Relaxed structures from a DFT study of Ba on Al's site in Y3Al5O12 (Ia-3d)

They can include metastable forms and reference structures, such as a clean host or a free molecule. Learned potentials proposed many of the starting structures, and made any amorphous part.

A periodic cell (Al19BaO48Y12, charge -1), relaxed in r2SCAN:
80
Lattice="6.0052 6.0052 -6.0052 6.0052 6.0052 6.0052 6.0052 -6.0052 -6.0052" pbc="T T T"
O 11.649 0.917 -9.794
Al 10.497 0.048 -8.847
O 13.273 2.461 -8.604
O 9.297 1.227 -8.317
Al 11.999 2.987 -7.528
O 8.437 3.433 -7.178
O 7.771 -0.423 -6.618
O 6.921 -3.795 -6.368
O 11.403 1.761 -6.428
O 12.587 4.198 -6.375
Y 14.906 4.475 -6.095
Al 8.996 -1.522 -6.019
Al 6.008 -0.002 -6.007
Y 8.972 1.499 -6.008
Al 9.172 4.488 -5.958
Ba 6.009 5.995 -6
O 6.681 1.716 -5.647
O 10.207 -0.369 -5.432
O 13.731 6.364 -5.334
O 8.228 5.642 -5.087
O 14.406 2.639 -4.781
O 9.702 3.29 -4.779
O 8.468 -2.598 -4.747
Y 6.092 -2.897 -4.476
Al 5.959 2.838 -4.49
Y 12.011 2.964 -4.507
O 12.372 0.671 -4.288
O 6.377 -0.575 -4.201
O 11.591 5.394 -4.245
O 8.646 1.225 -3.614
O 15.447 4.831 -3.573
O 9.417 7.266 -3.546
O 7.18 3.573 -3.436
O 13.237 8.397 -3.367
O 4.78 2.309 -3.291
Y 10.483 -0.085 -3.11
Al 3.004 -3.003 -3.004
Y 4.508 0 -2.965
Al 7.529 0.012 -2.99
Al 3.006 3.003 -3.003
Al 9.01 3.002 -3.004
Al 10.491 5.991 -3.019
Y 13.513 6.001 -3.042
Y 7.537 6.094 -2.894
O 13.24 3.692 -2.715
O 4.782 -2.394 -2.639
O 10.839 2.43 -2.574
O 8.606 -1.261 -2.462
O 2.574 1.172 -2.431
O 9.373 4.78 -2.394
O 6.431 0.61 -1.763
O 11.643 6.577 -1.807
O 5.649 5.333 -1.718
Y 6.01 3.04 -1.501
Al 12.061 3.159 -1.517
Y 11.925 8.899 -1.531
O 9.551 8.601 -1.263
O 8.32 2.714 -1.228
O 3.615 3.366 -1.225
O 9.8 0.362 -0.916
O 4.29 -0.361 -0.674
O 7.814 6.374 -0.574
O 11.341 4.286 -0.361
Al 6.008 0 -0.001
Al 8.851 1.515 -0.049
Y 9.048 4.505 0.001
Al 6.008 6.005 0
Al 9.026 7.526 0.013
Y 3.113 1.529 0.084
O 5.434 1.805 0.368
O 6.618 4.243 0.421
O 11.092 9.788 0.362
O 10.251 6.426 0.61
O 9.582 2.572 1.173
Al 6.021 3.017 1.52
O 8.721 4.777 2.311
O 4.747 3.544 2.596
Al 7.523 5.956 2.843
Al 3.005 3.002 3
O 6.369 5.089 3.79

A periodic cell (Al19BaO48Y12, charge +1, atomic moments summing to 1.8 μB), relaxed in r2SCAN with forces of up to 0.16 eV/Å left:
80
Lattice="6.0052 6.0052 -6.0052 6.0052 6.0052 6.0052 6.0052 -6.0052 -6.0052" pbc="T T T"
O 11.675 0.896 -9.819
Al 10.483 0.036 -8.845
O 13.261 2.447 -8.597
O 9.313 1.236 -8.324
Al 11.99 2.99 -7.506
O 8.403 3.435 -7.181
O 7.773 -0.404 -6.619
O 6.898 -3.833 -6.355
O 11.4 1.764 -6.407
O 12.587 4.201 -6.369
Y 14.864 4.461 -6.07
Al 8.999 -1.501 -6.025
Al 6.009 -0.003 -6.008
Y 8.975 1.501 -6.01
Al 9.166 4.475 -5.97
Ba 6.005 5.99 -5.991
O 6.658 1.728 -5.648
O 10.21 -0.364 -5.426
O 13.741 6.366 -5.356
O 8.193 5.668 -5.107
O 8.456 -2.597 -4.761
O 14.41 2.63 -4.779
O 9.692 3.303 -4.773
Y 6.063 -2.859 -4.468
Al 5.97 2.838 -4.474
Y 12.009 2.971 -4.499
O 12.374 0.652 -4.276
O 6.371 -0.579 -4.205
O 11.61 5.392 -4.242
O 8.633 1.228 -3.612
O 15.452 4.831 -3.605
O 9.424 7.255 -3.559
O 7.18 3.607 -3.439
O 13.241 8.399 -3.382
O 4.772 2.316 -3.303
Y 10.467 -0.052 -3.144
Al 3.006 -3.003 -3.005
Y 4.502 0.001 -2.972
Al 7.509 0.019 -2.994
Al 3.006 3.004 -3.004
Al 9.01 3.003 -3.005
Al 10.512 5.983 -3.016
Y 13.516 5.999 -3.037
Y 7.559 6.065 -2.849
O 13.249 3.684 -2.7
O 4.781 -2.397 -2.629
O 10.836 2.399 -2.575
O 8.602 -1.25 -2.454
O 2.574 1.177 -2.4
O 9.386 4.778 -2.395
O 6.41 0.609 -1.768
O 11.65 6.581 -1.805
O 5.65 5.353 -1.726
Y 11.963 8.86 -1.55
Y 6.014 3.036 -1.506
Al 12.047 3.154 -1.533
O 9.559 8.596 -1.251
O 8.328 2.701 -1.236
O 3.612 3.38 -1.229
O 9.837 0.341 -0.891
O 4.277 -0.362 -0.654
O 7.812 6.369 -0.573
O 11.363 4.273 -0.363
Al 6.006 0.001 -0.002
Y 3.148 1.547 0.049
Al 8.857 1.53 -0.038
Y 9.045 4.501 0.004
Al 6.008 6.004 0.003
Al 9.024 7.507 0.023
O 11.104 9.809 0.341
O 5.429 1.804 0.358
O 6.622 4.239 0.403
O 10.249 6.407 0.612
O 9.614 2.57 1.175
Al 6.029 3.011 1.497
O 8.705 4.769 2.32
O 4.764 3.554 2.593
Al 7.539 5.971 2.848
Al 3.007 3.004 2.997
O 6.348 5.117 3.826

A periodic cell (Al19BaO48Y12, charge +3), relaxed in r2SCAN with forces of up to 0.14 eV/Å left:
80
Lattice="6.0052 6.0052 -6.0052 6.0052 6.0052 6.0052 6.0052 -6.0052 -6.0052" pbc="T T T"
O 11.188 0.746 -10.375
Al 10.36 0.005 -8.924
O 13.121 2.453 -8.768
Al 14.855 2.956 -8.776
O 9.253 1.248 -8.37
Al 11.977 3.053 -7.52
O 8.342 3.495 -7.146
O 7.744 -0.457 -6.61
O 11.373 1.815 -6.475
O 12.653 4.198 -6.368
Al 9.048 -1.504 -6.17
Al 12.026 0.091 -6.177
O 7.141 -3.55 -6.103
Y 8.941 1.519 -6.055
Al 5.994 -0.036 -5.965
Al 12.046 5.98 -6.017
Al 9.206 4.46 -5.907
Y 15.053 4.459 -5.846
O 10.226 -0.314 -5.621
O 6.65 1.7 -5.622
O 16.26 6.501 -5.494
O 13.757 6.321 -5.375
O 8.196 5.628 -5.096
O 14.415 2.608 -4.768
O 9.721 3.239 -4.732
O 9.109 -2.498 -4.593
Y 5.752 -2.867 -4.478
Al 5.987 2.891 -4.483
Y 12.024 2.985 -4.513
O 12.356 0.712 -4.428
O 6.406 -0.679 -4.175
O 11.574 5.404 -4.235
O 8.614 1.183 -3.623
O 15.343 4.748 -3.526
Y 10.452 -0.003 -3.416
O 7.224 3.532 -3.371
O 9.394 7.284 -3.437
O 13.149 8.396 -3.361
O 4.758 2.317 -3.336
Y 4.459 0.024 -2.96
Al 9.024 2.917 -2.957
Y 7.565 5.909 -3.017
Al 10.488 5.972 -2.978
Y 13.439 5.977 -3.019
Al 7.511 -0.024 -2.937
O 13.217 3.665 -2.694
O 4.701 -2.343 -2.555
O 10.929 2.195 -2.418
O 9.379 4.716 -2.412
O 8.725 -1.171 -2.284
O 5.661 5.467 -1.923
O 6.383 0.615 -1.77
O 11.62 6.56 -1.762
Y 6.016 2.956 -1.529
Y 11.937 8.801 -1.454
Al 12.136 3.146 -1.438
O 8.44 2.548 -1.175
O 3.646 3.276 -1.233
O 9.597 8.649 -1.186
O 7.825 6.421 -0.701
O 4.294 -0.36 -0.627
O 11.284 4.26 -0.375
Y 9.013 4.544 -0.064
Al 9.019 7.5 0.022
Y 3.257 1.486 0.191
Al 8.831 1.606 0.241
O 6.617 4.294 0.279
O 11.301 9.983 0.348
O 5.496 1.82 0.398
O 10.237 6.397 0.624
O 9.501 2.776 1.304
Al 6.079 3.117 1.46
O 4.435 3.693 2.169
O 8.705 4.805 2.28
Al 7.462 5.915 2.645
Al 8.966 8.938 3.029
Al 8.924 3.087 3.071
O 6.187 4.797 3.325
O 8.419 7.115 3.586
Ba 6.38 6.069 5.432

A periodic cell (Al19BaO48Y12, atomic moments summing to 0.9 μB), relaxed in r2SCAN with forces of up to 0.16 eV/Å left:
80
Lattice="6.0052 6.0052 -6.0052 6.0052 6.0052 6.0052 6.0052 -6.0052 -6.0052" pbc="T T T"
O 11.679 0.923 -9.792
Al 10.497 0.041 -8.852
O 13.267 2.458 -8.593
O 9.312 1.227 -8.324
Al 11.991 2.986 -7.511
O 8.427 3.419 -7.191
O 7.771 -0.411 -6.619
O 6.935 -3.779 -6.354
O 11.398 1.758 -6.414
O 12.583 4.198 -6.367
Y 14.884 4.449 -6.071
Al 8.996 -1.513 -6.028
Y 8.974 1.499 -6.01
Al 9.144 4.48 -5.97
Al 12.002 5.999 -6.002
O 6.668 1.732 -5.646
O 10.212 -0.372 -5.437
O 13.729 6.357 -5.346
O 8.161 5.65 -5.134
O 14.408 2.624 -4.783
O 9.691 3.302 -4.777
O 8.466 -2.586 -4.745
Y 6.097 -2.859 -4.467
Al 5.968 2.863 -4.489
Y 12.007 2.962 -4.499
O 12.375 0.651 -4.286
O 6.371 -0.567 -4.203
O 11.598 5.393 -4.238
O 8.647 1.219 -3.612
O 15.452 4.831 -3.595
O 9.411 7.248 -3.56
O 7.188 3.587 -3.429
O 13.242 8.397 -3.381
O 4.779 2.319 -3.309
Y 10.48 -0.099 -3.149
Al 3.009 -3.01 -3.009
Y 4.499 0.003 -2.973
Al 7.515 0.021 -2.99
Al 3.007 3 -3.006
Al 9.015 2.997 -3.004
Al 10.504 5.992 -3.011
Y 13.517 6.003 -3.04
Al 9.017 8.99 -3.002
Y 7.553 6.053 -2.895
O 13.248 3.694 -2.712
O 4.786 -2.397 -2.638
O 10.844 2.413 -2.564
O 8.585 -1.267 -2.459
O 2.579 1.174 -2.422
O 9.388 4.773 -2.398
O 6.413 0.608 -1.763
O 11.65 6.589 -1.806
O 5.653 5.337 -1.73
Y 6.003 3.037 -1.509
Al 12.061 3.173 -1.524
Y 11.957 8.899 -1.537
O 9.56 8.597 -1.254
O 8.314 2.704 -1.238
O 3.61 3.367 -1.228
O 9.759 0.33 -0.946
O 4.273 -0.364 -0.658
O 7.815 6.359 -0.584
O 11.353 4.288 -0.359
Al 8.832 1.518 -0.051
Ba 11.949 0.072 -0.012
Y 9.051 4.495 -0.001
Al 6.014 5.999 -0.008
Al 12.012 6.014 -0.003
Al 9.021 7.508 0.009
Y 3.122 1.53 0.074
O 11.121 9.836 0.343
O 5.425 1.8 0.362
O 6.615 4.233 0.409
O 10.247 6.414 0.61
O 9.601 2.554 1.162
Al 6.021 3.007 1.509
O 8.714 4.767 2.311
O 4.753 3.545 2.595
Al 7.532 5.958 2.849
O 6.362 5.107 3.818

A periodic cell (Al19BaO48Y12, charge +2, atomic moments summing to 0.9 μB), relaxed in r2SCAN with forces of up to 0.19 eV/Å left:
80
Lattice="6.0052 6.0052 -6.0052 6.0052 6.0052 6.0052 6.0052 -6.0052 -6.0052" pbc="T T T"
O 11.204 0.755 -10.326
Al 10.369 -0.016 -8.903
Al 14.93 2.985 -8.895
O 13.149 2.411 -8.732
O 9.28 1.242 -8.365
Al 11.998 3.024 -7.518
O 8.379 3.486 -7.164
O 7.737 -0.421 -6.643
O 11.373 1.788 -6.473
O 12.637 4.192 -6.365
O 7.03 -3.63 -6.204
Al 12.028 0.058 -6.162
Al 8.975 -1.525 -6.119
Y 8.95 1.519 -6.057
Al 5.992 0.005 -5.988
Al 12.037 5.981 -6.022
Y 15.029 4.446 -5.863
Al 9.194 4.479 -5.927
O 10.219 -0.367 -5.618
O 6.655 1.724 -5.648
O 13.755 6.326 -5.384
O 16.225 6.479 -5.396
O 8.168 5.632 -5.115
O 14.405 2.603 -4.773
O 9.715 3.261 -4.751
O 8.626 -2.48 -4.664
Y 5.876 -2.819 -4.472
Al 5.988 2.891 -4.494
Y 12.005 2.97 -4.519
O 12.351 0.697 -4.422
O 6.393 -0.611 -4.177
O 11.584 5.401 -4.241
O 8.662 1.164 -3.644
O 15.341 4.737 -3.512
O 9.379 7.25 -3.484
Y 10.462 -0.163 -3.446
O 7.234 3.51 -3.373
O 13.225 8.398 -3.387
O 4.766 2.333 -3.33
Y 4.48 0.04 -2.955
Al 9.054 2.898 -2.958
Y 7.57 5.913 -3.015
Al 10.488 5.973 -2.999
Y 13.45 5.985 -3.016
Al 2.963 -2.912 -2.944
Al 7.531 -0.001 -2.94
O 13.197 3.668 -2.705
O 4.744 -2.337 -2.561
O 10.881 2.239 -2.458
O 2.447 1.144 -2.427
O 9.385 4.719 -2.412
O 8.731 -1.142 -2.26
O 5.672 5.431 -1.908
O 6.397 0.624 -1.77
O 11.614 6.587 -1.793
Y 6.016 2.968 -1.517
Al 12.074 3.162 -1.479
Y 11.908 8.839 -1.513
O 8.449 2.547 -1.157
O 3.626 3.291 -1.215
O 9.56 8.646 -1.216
O 7.819 6.394 -0.685
O 4.285 -0.338 -0.631
O 11.306 4.298 -0.38
Y 9.035 4.546 -0.05
Al 9.007 7.509 -0.004
Y 3.222 1.534 0.212
Al 8.841 1.62 0.276
O 6.61 4.27 0.315
O 11.272 9.967 0.34
O 5.488 1.803 0.387
O 10.239 6.426 0.604
O 9.574 2.8 1.296
Al 6.065 3.066 1.482
O 8.736 4.83 2.277
O 4.641 3.533 2.45
Al 7.502 5.959 2.655
Al 8.962 8.946 3.038
O 6.298 4.888 3.416
Ba 6.315 6.08 5.467

A periodic cell (Al19BaO48Y12, charge -1), relaxed in r2SCAN:
80
Lattice="6.0052 6.0052 -6.0052 6.0052 6.0052 6.0052 6.0052 -6.0052 -6.0052" pbc="T T T"
O 11.597 0.571 -10.25
Al 10.511 -0.003 -9.002
O 13.11 2.44 -8.641
O 9.425 1.245 -8.428
Al 11.927 3.006 -7.52
O 8.435 3.362 -7.212
O 7.912 -0.361 -6.566
O 12.692 4.187 -6.52
O 6.58 -4.219 -6.362
O 11.347 1.818 -6.35
Al 9.094 -1.484 -5.996
Al 12.001 0.017 -5.987
Al 6.115 0.05 -5.956
Y 8.999 1.517 -5.962
Al 9.001 4.5 -5.986
Y 15.001 4.482 -6.036
Al 12.122 5.948 -6.039
O 6.691 1.815 -5.476
O 7.732 5.572 -5.443
O 13.915 6.36 -5.436
O 10.27 -0.349 -5.346
O 8.325 -2.477 -4.814
O 14.44 2.636 -4.789
O 9.579 3.439 -4.703
Y 6.019 -2.971 -4.514
Al 5.926 2.996 -4.477
Y 12.087 2.985 -4.518
O 12.126 5.14 -4.39
O 6.361 -0.594 -4.198
O 12.388 0.605 -4.199
O 8.883 7.404 -3.863
O 8.656 1.199 -3.589
O 15.43 4.752 -3.57
O 7.107 3.566 -3.352
O 13.286 8.447 -3.421
O 4.748 2.345 -3.343
Al 8.894 -2.961 -3.051
Y 4.494 -0.005 -2.997
Al 7.508 -0.002 -2.996
Y 10.522 -0.004 -2.998
Al 3.017 2.985 -2.977
Y 7.396 5.994 -2.997
Ba 10.509 6.022 -3.008
Y 13.626 5.998 -2.992
Al 8.906 2.958 -2.943
O 4.745 -2.351 -2.65
O 10.783 2.456 -2.621
O 13.288 3.554 -2.569
O 8.654 -1.204 -2.403
O 2.628 1.196 -2.391
O 8.912 4.606 -2.141
O 6.361 0.59 -1.793
O 5.591 5.427 -1.749
O 12.123 6.862 -1.596
Y 6.019 2.959 -1.476
Al 12.02 3.013 -1.495
Y 12.089 9.019 -1.474
O 9.575 8.563 -1.294
O 8.33 2.479 -1.181
O 3.671 3.347 -1.175
O 10.269 0.342 -0.648
O 7.735 6.425 -0.553
O 4.234 -0.378 -0.532
O 11.447 4.296 -0.432
Y 2.923 1.518 -0.012
Al 9.092 1.478 0.001
Y 8.937 4.48 0.015
Al 9 7.502 -0.009
Al 11.999 11.985 -0.007
O 5.44 1.7 0.45
O 6.582 4.21 0.367
O 11.345 10.185 0.357
O 10.24 6.378 0.546
O 9.675 2.649 1.186
Al 6.016 2.987 1.508
O 8.633 4.8 2.398
O 4.775 3.537 2.633
Al 9.02 3.012 2.986
Al 7.507 6.001 3.007
O 6.382 5.393 4.208

A periodic cell (Al19BaO48Y12, charge +1), relaxed in r2SCAN with forces of up to 0.25 eV/Å left:
80
Lattice="6.0052 6.0052 -6.0052 6.0052 6.0052 6.0052 6.0052 -6.0052 -6.0052" pbc="T T T"
O 11.682 0.534 -10.201
Al 10.489 -0.007 -9.005
Al 9.045 2.967 -9.026
O 13.312 2.371 -8.637
O 9.383 1.204 -8.411
Al 12.041 2.961 -7.507
O 8.481 3.328 -7.237
O 7.886 -0.43 -6.475
O 12.686 4.199 -6.466
O 6.592 -4.236 -6.383
O 11.401 1.79 -6.348
Al 9.158 4.442 -6.07
Y 9.014 1.479 -5.959
Y 15.01 4.519 -5.963
Al 12.092 5.969 -6.017
Al 9.101 -1.537 -5.913
Al 6.103 0.026 -5.948
Al 11.983 0.012 -5.896
O 7.704 5.487 -5.775
O 6.699 1.837 -5.497
O 13.842 6.378 -5.416
O 10.251 -0.376 -5.261
O 14.422 2.663 -4.781
O 8.521 -2.757 -4.731
O 9.619 3.423 -4.746
O 8.392 6.13 -4.653
Y 6.038 -3.041 -4.505
Al 5.975 3.036 -4.459
Y 12.034 3.054 -4.489
O 11.897 5.27 -4.299
O 6.431 -0.61 -4.177
O 12.387 0.632 -4.168
O 8.652 1.299 -3.58
O 15.412 4.77 -3.616
O 13.258 8.438 -3.401
O 4.78 2.386 -3.34
O 7.152 3.674 -3.325
Ba 10.303 6.629 -3.22
Y 4.539 -0.029 -3.039
Al 7.505 0.12 -2.985
Y 13.549 5.952 -2.952
Al 8.931 -2.708 -2.907
Y 10.53 0.139 -2.95
Al 8.972 3.071 -2.947
O 4.843 -2.443 -2.65
Y 7.354 5.928 -2.675
O 10.784 2.459 -2.6
O 13.275 3.577 -2.578
O 2.644 1.206 -2.464
O 8.644 -1.069 -2.356
O 9.167 4.749 -2.195
O 6.36 0.65 -1.768
O 5.514 5.4 -1.687
O 11.995 6.758 -1.617
Y 6.011 2.953 -1.455
Al 12.011 3.042 -1.485
Y 12.15 9.019 -1.438
O 9.556 8.598 -1.264
O 8.347 2.587 -1.175
O 3.641 3.393 -1.208
O 4.262 -0.354 -0.645
O 10.22 0.392 -0.606
O 7.758 6.406 -0.493
Y 2.932 1.526 -0.294
O 11.459 4.243 -0.328
Al 11.89 0.009 -0.013
Al 9.013 1.512 0.017
Y 9.045 4.495 0.013
Al 9.014 7.519 0.046
O 6.596 4.234 0.385
O 11.361 10.215 0.369
O 5.357 1.758 0.472
O 10.262 6.402 0.594
O 9.678 2.62 1.211
Al 6.022 3.041 1.525
O 8.676 4.776 2.419
O 4.759 3.495 2.693
Al 7.518 5.969 2.989
Al 9.028 9.026 2.976
O 6.369 5.392 4.208

A periodic cell (Al19BaO48Y12, charge +3), relaxed in r2SCAN with forces of up to 0.37 eV/Å left:
80
Lattice="6.0052 6.0052 -6.0052 6.0052 6.0052 6.0052 6.0052 -6.0052 -6.0052" pbc="T T T"
Al 11.991 0.053 -11.941
O 11.635 0.626 -10.172
Al 10.513 0.013 -8.978
Al 9.016 2.975 -8.965
O 13.278 2.49 -8.563
O 9.409 1.22 -8.344
Al 12 3.024 -7.451
O 8.428 3.428 -7.172
O 7.751 -0.338 -6.635
O 6.531 -4.178 -6.376
O 11.413 1.772 -6.361
O 12.573 4.25 -6.309
Al 9.075 -1.423 -6.158
Y 9.035 1.547 -5.965
Al 9.038 4.531 -5.922
Y 15.042 4.518 -5.919
Al 6.07 -0.083 -5.778
O 6.521 1.748 -5.77
O 10.216 -0.352 -5.407
O 13.812 6.324 -5.371
O 7.854 5.706 -5.267
O 8.135 -2.344 -4.906
O 14.472 2.631 -4.853
O 9.646 3.402 -4.738
Y 5.91 -3.087 -4.458
Al 5.974 2.935 -4.527
Y 12.101 2.862 -4.468
O 12.355 0.558 -4.205
O 6.415 -0.605 -4.109
O 11.918 5.056 -3.98
O 8.647 1.243 -3.641
O 15.44 4.775 -3.601
O 4.797 2.32 -3.391
O 7.161 3.531 -3.388
Ba 10.228 6.665 -3.356
O 13.132 8.28 -3.245
Y 4.507 -0.093 -3.009
Al 7.525 0.097 -2.957
Al 8.992 3.021 -2.971
Y 13.663 5.945 -2.978
Y 10.528 0.135 -2.917
Y 7.353 5.842 -2.882
Al 8.945 -2.715 -2.775
O 4.779 -2.404 -2.591
O 2.697 1.122 -2.566
O 10.795 2.417 -2.604
O 13.411 3.369 -2.577
O 11.71 5.078 -2.468
O 8.646 -1.071 -2.257
O 9.087 4.726 -2.267
O 6.347 0.644 -1.792
O 5.583 5.352 -1.751
Y 6.014 2.944 -1.48
Al 12.001 3.171 -1.533
Y 12.145 9.275 -1.456
O 9.699 8.53 -1.298
O 8.369 2.529 -1.198
O 3.682 3.337 -1.217
O 7.762 6.381 -0.575
O 4.224 -0.305 -0.513
O 10.243 0.354 -0.549
Y 2.731 1.474 -0.426
O 11.424 4.239 -0.234
Al 6.089 0.036 -0.115
Al 9.009 1.473 0.032
Y 8.988 4.458 -0.036
Al 5.99 5.986 0.03
Al 9.03 7.465 -0.019
O 6.606 4.198 0.373
O 11.427 10.253 0.419
O 5.488 1.702 0.51
O 10.263 6.34 0.544
O 9.578 2.586 1.266
Al 6.036 3.038 1.547
O 2.896 2.47 1.566
O 8.598 4.694 2.398
O 4.823 3.695 2.713
Al 7.512 5.946 2.941
Al 9.087 8.951 2.92
O 6.461 5.488 4.29

A periodic cell (Al19BaO48Y12, atomic moments summing to 0.9 μB), relaxed in r2SCAN with forces of up to 0.21 eV/Å left:
80
Lattice="6.0052 6.0052 -6.0052 6.0052 6.0052 6.0052 6.0052 -6.0052 -6.0052" pbc="T T T"
O 11.597 0.589 -10.25
Al 10.516 -0.007 -9.002
O 13.139 2.422 -8.652
O 9.433 1.245 -8.415
Al 11.952 3.005 -7.522
O 8.434 3.364 -7.208
O 7.888 -0.366 -6.563
O 12.688 4.193 -6.483
O 6.594 -4.214 -6.356
O 11.362 1.813 -6.358
Al 9.078 -1.493 -5.993
Al 6.104 0.032 -5.967
Al 12.006 0.016 -5.997
Y 9.008 1.509 -5.982
Al 9.002 4.506 -5.989
Y 15.024 4.488 -6.032
O 6.66 1.795 -5.534
O 13.908 6.374 -5.45
O 10.269 -0.356 -5.368
O 7.752 5.6 -5.42
O 8.362 -2.537 -4.801
O 14.437 2.638 -4.786
O 9.58 3.44 -4.702
Y 6.016 -2.956 -4.52
Y 12.106 2.949 -4.525
Al 5.922 2.98 -4.5
O 12.091 5.199 -4.415
O 6.362 -0.612 -4.213
O 12.392 0.61 -4.196
O 9.058 7.337 -3.771
O 8.657 1.16 -3.618
O 15.42 4.768 -3.58
O 4.743 2.354 -3.356
O 7.126 3.514 -3.382
O 13.296 8.448 -3.425
Al 3.027 -2.988 -2.998
Al 8.954 -2.994 -3.032
Y 4.497 0.013 -2.991
Al 7.511 -0.034 -3.008
Y 10.528 -0.038 -3.01
Al 8.883 2.883 -2.988
Al 3.008 2.994 -2.973
Y 13.634 6.05 -3.025
Y 7.392 6.071 -3.026
Ba 10.519 5.707 -2.901
O 4.765 -2.353 -2.646
O 10.769 2.48 -2.63
O 13.264 3.574 -2.593
O 8.655 -1.226 -2.399
O 2.63 1.208 -2.375
O 8.806 4.548 -2.108
O 6.374 0.593 -1.815
O 5.614 5.419 -1.765
O 12.072 6.833 -1.66
Y 6.004 2.998 -1.496
Al 12.026 2.995 -1.497
Y 12.073 9.022 -1.494
O 9.605 8.583 -1.267
O 8.328 2.496 -1.195
O 3.657 3.355 -1.185
O 10.274 0.354 -0.655
O 7.747 6.432 -0.556
O 4.241 -0.379 -0.546
O 11.423 4.289 -0.45
Al 6.104 -0.013 -0.07
Y 2.975 1.512 0.027
Al 9.101 1.488 -0.006
Al 9.01 7.509 -0.006
Al 12.009 11.994 -0.012
Y 8.906 4.493 0.113
O 5.446 1.729 0.406
O 6.592 4.22 0.374
O 11.365 10.198 0.355
O 10.234 6.363 0.547
O 9.671 2.652 1.196
Al 6.018 2.983 1.502
O 8.638 4.806 2.418
O 4.795 3.571 2.63
Al 7.511 6.014 3.024
O 6.388 5.392 4.215

A periodic cell (Al19BaO48Y12, charge +2, atomic moments summing to 0.9 μB), relaxed in r2SCAN with forces of up to 0.26 eV/Å left:
80
Lattice="6.0052 6.0052 -6.0052 6.0052 6.0052 6.0052 6.0052 -6.0052 -6.0052" pbc="T T T"
O 11.617 0.581 -10.197
Al 10.463 -0.006 -9
Al 9 2.97 -8.996
O 13.24 2.394 -8.601
O 9.364 1.203 -8.386
Al 11.987 2.975 -7.495
O 8.414 3.353 -7.187
O 7.844 -0.395 -6.579
O 6.613 -4.238 -6.369
O 11.39 1.769 -6.357
O 12.671 4.191 -6.447
Al 9.104 -1.479 -6.087
Al 6.048 -0.019 -5.956
Y 9.018 1.494 -5.968
Al 9.012 4.47 -5.966
Al 6.014 5.981 -5.975
Y 15.034 4.508 -5.938
O 6.66 1.774 -5.55
O 10.249 -0.393 -5.362
O 13.859 6.353 -5.433
O 7.841 5.637 -5.295
O 8.217 -2.418 -4.784
O 14.416 2.631 -4.81
O 9.629 3.394 -4.731
Y 5.924 -3.07 -4.486
Al 5.985 2.98 -4.471
Y 12.049 2.981 -4.499
O 11.926 5.225 -4.327
O 6.401 -0.633 -4.196
O 12.375 0.574 -4.212
O 8.662 1.209 -3.61
O 15.39 4.761 -3.601
O 4.776 2.367 -3.357
O 13.227 8.4 -3.37
O 7.178 3.578 -3.327
Ba 10.288 6.465 -3.334
Y 4.524 -0.061 -3.053
Al 7.502 0.046 -2.996
Al 8.992 2.951 -2.986
Y 13.533 5.957 -2.955
Y 10.547 0.05 -2.944
Y 7.32 5.903 -2.9
Al 8.928 -2.777 -2.782
O 4.778 -2.43 -2.631
O 10.802 2.396 -2.616
O 13.272 3.55 -2.59
O 2.64 1.175 -2.543
O 8.643 -1.112 -2.304
O 9.151 4.664 -2.262
O 6.351 0.612 -1.792
O 5.563 5.371 -1.763
O 11.861 6.698 -1.649
Y 6.007 2.924 -1.465
Al 12.011 3.009 -1.49
Y 12.11 9.019 -1.451
O 8.383 2.56 -1.207
O 3.629 3.314 -1.207
O 9.605 8.556 -1.246
O 4.211 -0.401 -0.6
O 10.277 0.353 -0.59
O 7.763 6.36 -0.599
Y 2.875 1.378 -0.386
O 11.41 4.209 -0.347
Al 6.098 -0.049 -0.049
Al 9.054 1.476 0.002
Y 8.994 4.47 0.029
Al 5.992 5.99 0.036
Al 8.991 7.47 0.019
O 6.593 4.197 0.364
O 11.421 10.208 0.391
O 5.416 1.71 0.455
O 10.223 6.349 0.605
O 9.631 2.604 1.222
Al 6.007 3.019 1.524
O 2.871 2.302 1.61
O 8.647 4.736 2.39
O 4.782 3.595 2.708
Al 9.022 8.993 2.95
Al 7.507 5.938 2.952
O 6.451 5.406 4.258
